compound	space group	system	theory	remark	calculated smallest direct gap [eV]	experiment
ZnMgF4	Cmmm, no. 65	-	DFT-LDA	-	4.919	-
Pb5STe4	I4/mmm, no. 139	under an applied pressure of 3 GPa	GGA-PBE	-	0.320	-
CdZnO2	P3m1	-	HSE06 hybrid DFT	-	1.184	-
Sc3Si2N3O4	I-4m2, no. 119	under an applied pressure of 5 GPa	DFT-LDA	-	2.201	-
GeSiO4	Cmmm, no. 65	-	HSE06 hybrid DFT	-	4.881	-
B3Al5N8	Pm, no. 6	-	r2SCAN meta-GGA	-	4.534	-
CdZnTeSe	R3m	+3.6% shear strain between [1-100] and [0001]	HSE06@PBE	-	1.526	-
GaAlO3	Cm	+1.6% biaxial strain in the (001) plane	vdW-DF-C09	-	2.718	GaAlO3 (alloy, R-3c): band gap 6.45 eV (film, XPS energy-loss onset)
Ga3In2P3As2	Cm, no. 8	under biaxial strain of -1.5% in the (100) plane	HSE06@PBE	-	1.251	-
AlB3N4	P-6m2, no. 187	-	GGA-PBEsol	-	2.352	-
zinc-blende CdTe	F-43m	-	GGA-PBEsol	-	0.644	band gap 1.44 eV (298 K)
In3P2As	P3m1	-	GW (G0W0 from PBE)	-	0.601	-
Zn5SeTe4	Imm2	-	DFT-LDA	-	1.110	-
SnSi3O8	Cmmm, no. 65	under biaxial strain of +2% in the (001) plane	HSE06@PBE	-	4.816	-
Ti2LaKO6	P4/mmm, no. 123	Amm2 symmetry before relaxation	GW (G0W0 from PBEsol)	-	3.651	-
Ti2PbBaO6	P4/mmm, no. 123	under biaxial strain of -1% in the (110) plane	GGA-PBEsol	-	1.841	-
Ta2O5 (tantala)	Cmmm, no. 65	-	HSE06@PBE	-	4.597	Ta2O5 (Amm2): band gap 4.0 eV (powder, diffuse reflectance)
ZnHfO3	R32, no. 155	uniaxially strained by +2.25% along [0001], zero transverse strain	HSE06 hybrid DFT	-	5.327	-
AlInSb2	P3m1, no. 156	-1.5% biaxial strain parallel to (0001), zero out-of-plane strain	WC	-	0.580	-
AlGa2InO6	R3, no. 146	uniaxially strained by -4.5% along [1-100]	GGA-PBE	-	2.528	-
MoSeS (molybdenum sulfide selenide)	C2/m, no. 12	-	GFN1-xTB (tight binding)	doubtful: it relaxed to a cell whose proportions differ from the given one's by over 8%	1.266	-
HfTiO4	I-4m2	-	GW (G0W0 from PBE)	-	4.296	-
BiSbSeTe2	R3m, no. 160	under biaxial strain of -0.75% in the (0001) plane	HSE06 hybrid DFT	-	0.330	-
Cd2SSe	P3m1, no. 156	uniaxially strained by +1% along [0001]	HSE06 hybrid DFT	-	1.761	-
AlGaN2	P3m1, no. 156	under biaxial strain of +1.5% in the (0001) plane	HSE06@PBE	-	3.809	-
AlNbO4 (aluminium niobate)	Pbcn, no. 60	under biaxial strain of -1.2% in the (001) plane	PBE0	-	5.111	-
GeSe (germanium monoselenide)	-	nanosheet, both in-plane lattice constants changed by +3%	HSE06 hybrid DFT	doubtful	1.598	-
AgLi5Cl6	P-3m1, no. 164	uniaxially strained by -1.5% along [1-100]	HSE06@PBE	-	5.051	-
SnGeS2	Pmn21	at 4 GPa	PBEsol0	-	2.182	-
Al2LuScO6	P21/c, no. 14	-	LAK	-	3.857	-
CaMgAsI	Pmm2	+3% biaxial strain in the (001) plane, other dimensions held	GW (G0W0 from PBE)	-	2.218	-
CdCl2 (cadmium(II) chloride)	-	nanosheet, uniaxial strain of +2% in the sheet plane, transverse to the shortest primitive vector	GGA-PBEsol	-	3.941	-